At the DFT-r2SCAN level, Sc2GeO5 (No. 15) (remark: without LO-TO splitting) shows a maximum zone-center phonon frequency (no LO-TO splitting) of 855 cm^-1.
At the DFT-HSE06 level, InNbO3 (R-3) (remark: without LO-TO splitting) shows a maximum zone-center phonon frequency (no LO-TO splitting) of 784 cm^-1.
When MoO3 (orthorhombic alpha, Pnma) is measured, the highest zone-centre phonon is 994 cm⁻¹ (powder, micro-Raman). According to r²SCAN+U, beta′-MoO3 (P21/c) (remark: without LO-TO splitting) has a maximum zone-center phonon frequency (no LO-TO splitting) of 1029 cm^-1.
According to DFT-r2SCAN, CaFe2O4-type strontium indate (remark: without LO-TO splitting) has a maximum zone-center phonon frequency (no LO-TO splitting) of 604 cm^-1.
Experimentally, AgInO2 (R-3m) has a highest zone-centre phonon of 614 cm⁻¹ (3-layer polytype, powder, Raman). According to r²SCANh, 3R-silver indium oxide (remark: without LO-TO splitting) has a maximum zone-center phonon frequency (no LO-TO splitting) of 624 cm^-1.
At the r²SCAN0 level, yttrium orthoaluminate (No. 62) (remark: without LO-TO splitting) shows a maximum zone-center phonon frequency (no LO-TO splitting) of 765 cm^-1.
According to r²SCANh, CaBiTaO5 (No. 4) (remark: without LO-TO splitting) has a maximum zone-center phonon frequency (no LO-TO splitting) of 861 cm^-1.
At the r²SCANh level, ordered Mg0.75Zn0.25Se (No. 215) (remark: without LO-TO splitting) shows a maximum zone-center phonon frequency (no LO-TO splitting) of 312 cm^-1.